fcc Ir by DFT (LDA) => electronic density of states near the Fermi level (within about 0.4 eV) 0.932 states/eV per atom, ħω_p (directional average) 10.80 eV, direction-averaged ρλ 3.646 10⁻¹⁶ Ω m² [observed: Ir (Fm-3m): product of resistivity and mean free path 3.8 10⁻¹⁶ Ω m² (film, 295 K, by Fuchs' model, Fuchs-Sondheimer fit of resistivity against thickness)]
Mg2Zn2S2SeTe (space group Pm), 1 + 1 superlattice by PET-MAD-S 1.6 (machine-learned potential) => Hill shear modulus 22.76 GPa, VRH-averaged elastic modulus E 59.96 GPa, largest normal-mode wavenumber at the simulation cell's Brillouin-zone center 360.9 cm-1, Poisson's ratio (Hill) 0.317, longitudinal acoustic velocity (polycrystalline average) 4.691 km/s, shear sound speed (polycrystalline) 2.429 km/s
Fe2Co2PdPtNi2 (space group Pmmm), 2 + 2 superlattice by PET-OMat-S (machine-learned potential) => volume per atom 12.3 Å^3/atom
In (space group I4/mmm) by DFT-r2SCAN => electronic density of states near the Fermi level (within about 0.4 eV) 0.445 states/eV per atom, ħω_p (directional average) 10.44 eV, ħω_p,ab 10.61 eV, Drude plasma energy ħω_p along the c axis 10.07 eV, direction-averaged ρλ 7.377 10⁻¹⁶ Ω m², resistivity–mean free path product in the basal plane 7.096 10⁻¹⁶ Ω m² [observed: plasma energy 10.9 eV (unrestricted Drude plus two-Lorentz fit)]
Rb2SnCdI6 (space group P4/m) by AM05 => orientationally averaged effective hole mass (harmonic average) 0.321 m_e
Sc2InGaAl2N6 (space group P4mm), (1+1) SL by PET-OMat-S (machine-learned potential) => volume per atom 10.6 Å^3/atom
MnCoPtNi (space group P4/mmm) by DFT-PBE => electronic density of states near the Fermi level (within about 0.4 eV) 1.132 states/eV per atom, spin polarization around the Fermi energy -5.22 %, maximum local spin moment 3.030 μB
In2AlGaN4 (space group Pm), (2+2) SL by PBE+D3 => volume per atom 13.5 Å^3/atom
Ta2Nb2C2TeS (space group Pmm2), (1+1) SL by DFT-PBEsol (remark: doubtful: it includes the strain energy of another functional's geometry) => E_form -0.38 eV per atom
PtPdTe4 (space group P2/m) by PBE+D3(BJ) => calculated energy band gap 0.00 eV
TaW2 (space group Fmmm) by DFT-PBE => calculated energy band gap 0.00 eV
La2Br3Cl3 (space group P-6), (1+1) SL by MACE-MPA-0 (machine-learned potential) => θ_D^el 202.5 K
TaNb3N4 (space group Pmm2) by revPBE => electronic density of states near the Fermi level (within about 0.4 eV) 0.198 states/eV per atom
BaSrW2O6 (space group P4/mmm) by DFT-PBE => volume per atom 13.1 Å^3/atom
Zn4SeSTe2 (space group P3m1), (2+2) SL by PET-OMat-S (machine-learned potential) => volume per atom 25.7 Å^3/atom
ZrNbCN (space group Pmm2), 4 + 4 superlattice by DFT-PBE => calculated energy band gap 0.00 eV